Compound, Space group, System, Method, Remark, Result, lab value
Cr3 Pd2, "I4/mmm, tetragonal", -, DFT-HSE06, -, N(E) within ~0.2 eV of E_F 0.669 states/eV per atom, -
demicheleite-(Cl) (BiSCl), "Pnma, orthorhombic", -, rev-vdW-DF2, -, cell parameter a 7.798 Å; cell parameter along the b axis 3.997 Å; length of lattice vector c 9.884 Å, "a = 7.751, b = 3.995, c = 9.992 Å (diffraction, on the paper's own axes)"
B2 Co2 Mg1(100) slab, "I4/mmm, tetragonal", 6.9 Å slab, DFT-HSE06, doubtful: it includes the strain energy of another functional's geometry, surface energy 2.57 J/m^2, -
Nb2 S8 Sn1 Ti1, -, atomically thin sheet, TM, -, work function φ 5.77 eV, -
chalcopyrite CuInSe2, "I-42d, tetragonal", "chlorine atom occupying a selenium lattice site, sublattice concentration 1/16", DFT-PBEsol, -, substitution energy E_sub 0.60 eV, -
CuAl2AsSe2, I-4m2, "(100) surface, 9.9 Å film", SCAN, -, work function φ 4.58 eV, -
Al6 P5 Sb1, "P3m1, trigonal", "silicon atom occupying a phosphorus lattice site (site 5 of 5), sublattice concentration 1/15", DFT-HSE06, -, calculated max. energy gap near E_F 0.418 eV; calculated energy gap between occupied and unoccupied states 0.000 eV, -
Se10 Ti4 Zr1, "P-3m1, trigonal", -, DFT-r2SCAN, -, N(E) within ~0.4 eV of E_F 0.290 states/eV per atom, -